| crystal | symmetry | theory | remark | highest Γ-point phonon frequency [cm^-1] | experiment |
|---|---|---|---|---|---|
| NaCa2Al2(PO4)2(OH)F4·2H2O | P2_1/m | r²SCAN | without LO-TO splitting | 3478 | - |
| Na2AgAs | Cmcm | r²SCAN | without LO-TO splitting | 243 | - |
| CaPdSi | P2_1/c | r²SCAN | without LO-TO splitting | 378 | - |
| SrMg5P4 | P-3m1 | r²SCAN | without LO-TO splitting | 359 | - |
| Ca6ZrSe8 | Fm-3m | r2SCAN+rVV10 | without LO-TO splitting | 267 | - |
| Na5Gd4Si4O16F | I-4 | r²SCAN | without LO-TO splitting | 967 | - |
| LiAlCl4 | P21/c | r²SCAN | without LO-TO splitting | 546 | LiAlCl4 (orthorhombic oP12, defect wurtz-stannite type, Pmn21): highest zone-centre phonon 523 cm⁻¹ (powder, FT-Raman) |
| Sr2BiAuO6 | C2/m | r²SCAN | without LO-TO splitting | 679 | - |
| La2MgRuO6 | R-3 | r²SCAN | without LO-TO splitting | 711 | - |
| NaNdSe2 | R-3m | r2SCAN+rVV10 | without LO-TO splitting | 188 | - |
| GaGeS | R-3m | r2SCAN+rVV10 | without LO-TO splitting | 330 | - |
| SrMnF6 | R-3 | r2SCAN+U | without LO-TO splitting | 613 | - |
| Lu2O2S | P-3m1 | r²SCAN | without LO-TO splitting | 491 | - |
| Ba2SrV2O8 | R3m | r²SCAN | has imaginary modes; without LO-TO splitting | 883 | - |
| PbCu(SO4)(OH)2 | P2_1/m | r2SCAN+rVV10 | without LO-TO splitting | 3567 | - |
| SrYBO4 | P2_1/m | r²SCAN | without LO-TO splitting | 959 | - |